DFT results

RbScHf2Se6 (P-31m) by r2SCAN+rVV10 → ΔHf -1.7 eV/atom
YPd5Hg2 (I4/mmm), (114) surface plane by DFT-LDA → surface energy σ 1.3 J/m2
Sc2Te3 (Fddd) by r2SCAN meta-GGA → ΔHf -1.4 eV/atom
Hf2Ti7VN10 (Pm) by r2SCAN meta-GGA → mass density 7.36 g/cc, energy relative to competing phases 25 meV atom⁻¹, E_coh 6.76 eV/atom, density of states at the Fermi energy 0.32 per eV per atom
Sr2ScV2O9 (Pm) by r2SCAN+U → total magnetic moment per atom 0.0 μ_B/atom
Al2SeS (R3m) by r2SCAN meta-GGA → volume 24 Å3/atom
Ba6Cm2Mo3O18 (P-1) by r2SCAN+U → shear modulus G 44 GPa, tensile modulus 117 GPa
white tin (Sn) by r2SCAN+rVV10 → volume 27 Å3/atom; vs lab value: volume 27.05 Å³/atom (diffraction)
Si5Se (Cmcm) by the study of doping limits (r2SCAN+rVV10, against HSE06's band edges) → p-type doping limit above the VBM -0.96 eV, n-type doping limit below the conduction band minimum -0.95 eV
Rh2InAl (Fm-3m), (110) surface plane by r2SCAN meta-GGA (remark: on (110), next to Rh) → dissociation barrier of adsorbed H2 (r2SCAN) 0.00 eV, transition-state (TS) energy for H2 splitting at the r2SCAN level -0.59 eV, r2SCAN final-state (FS) energy of H2 split into neighbouring adsorbates -0.76 eV
HfW7 (Im-3m), (211) surface plane by GGA-PBEsol → surface energy σ 3.6 J/m2
GeIrO4 (P2/m), double counting: following, kelvin: 600 by r2SCAN+DMFT at 600 K, paramagnetic → largest screened local moment along one axis from paramagnetic DMFT 0.76 μB
Nb2CoAl3 (P63/mmc) by r2SCAN meta-GGA (remark: the magnetic order is undecided) → site magnetic moment (max.) 1.01 μB, magnetization 0.00 T, absolute DOS spin polarization at EF 0.00 %, lowest energy among non-FM spin configurations, referenced to FM -2 meV per magnetic atom
Li5CuCo3Si3O12 (Pc) by r2SCAN+U → mass density 3.70 g/cc, energy relative to competing phases 28 meV atom⁻¹
TbNiGe (Pnma) by r2SCAN meta-GGA → B0 111 GPa
Zr15WO9N16 (R3) by r2SCAN meta-GGA → shear modulus G 94 GPa, tensile modulus 241 GPa
NiPd (C2/m) by r2SCAN meta-GGA → computed Eg 0.0 eV
LiMgPtGa (P63mc) by r2SCAN+rVV10 → B0 84 GPa
Pt2Sc2O7 (Imma), (001) surface plane by r2SCAN meta-GGA → ionisation energy 5.7 eV
SrSiO2(OH)2 (Cc) by HSE06 hybrid DFT → computed minimum direct band gap 7.00 eV
Zr13Hg6N8 (P-3m1) by r2SCAN meta-GGA → computed Eg 0.0 eV
Cs2BeAlTiO4(AsO4) (Pc), neutral point defect V_O, O-rich conditions by HSE06 hybrid DFT → ΔEf 2.5 eV
Zn(SH)2 (Fdd2) by r2SCAN meta-GGA → ΔHf -0.5 eV/atom
NaAlGeO4 (Pna21), (011) surface by r2SCAN meta-GGA → surface energy σ 1.1 J/m2